{"formula": "BeCaB2O5", "sg": "I-4", "xc": "HSE06", "calculated minimum direct band gap [eV]": 5.89}
{"formula": "ordered Na0.5Li1.5S", "sg": "P4/nmm", "xc": "HSE06", "calculated minimum direct band gap [eV]": 4.18}
{"formula": "MoSeBr", "sg": "F-43m", "xc": "HSE06", "calculated minimum direct band gap [eV]": 1.73}
{"formula": "mercury scandium chloride HgScCl4", "sg": "P-1", "xc": "HSE06", "calculated minimum direct band gap [eV]": 3.75}
{"formula": "NaRb2SbF6", "sg": "Fm-3m", "xc": "HSE06", "calculated minimum direct band gap [eV]": 5.51}
{"formula": "BiAgOSe", "sg": "P4/nmm", "xc": "HSE06", "calculated minimum direct band gap [eV]": 1.32, "mass density [g/cm3]": 9.02, "ΔE vs. competing phases [meV/atom]": -1}
{"formula": "Na4Sn4C6O12F6", "sg": "P-1", "xc": "HSE06", "calculated minimum direct band gap [eV]": 3.36}
{"formula": "cadmium aluminum bromide CdAlBr4", "sg": "P-3", "xc": "HSE06", "calculated minimum direct band gap [eV]": 3.64}
{"formula": "AgTiO4B", "sg": "P63", "xc": "HSE06", "calculated minimum direct band gap [eV]": 4.22}
{"formula": "silver vanadium oxide Ag3VO4", "sg": "P-43n", "xc": "HSE06", "calculated minimum direct band gap [eV]": 2.30}
{"formula": "TbOI", "sg": "P4/nmm", "xc": "HSE06", "remark": "4f levels left out", "calculated minimum direct band gap [eV]": 4.67}
{"formula": "LiAg2VO4", "sg": "I-42m", "xc": "HSE06", "calculated minimum direct band gap [eV]": 3.18}
{"formula": "Zn4B6O13", "sg": "I-43m", "xc": "r2SCAN+rVV10", "calculated minimum direct band gap [eV]": 4.21, "experiment": "band gap 5.82 eV (powder, absorption spectroscopy)"}
{"formula": "lead telluride PbTe", "sg": "P63/mmc", "xc": "r2SCAN+rVV10", "calculated minimum direct band gap [eV]": 0.70, "experiment": "PbTe (rocksalt, Fm-3m): smallest direct gap 0.32 eV (300 K)"}
{"formula": "potassium lithium hafnium telluride K2Li2HfTe4", "sg": "C2/m", "xc": "HSE06", "calculated minimum direct band gap [eV]": 1.07}
{"formula": "barium scandium vanadium oxide Ba2ScVO6", "sg": "Fm-3m", "xc": "HSE06", "calculated minimum direct band gap [eV]": 2.75}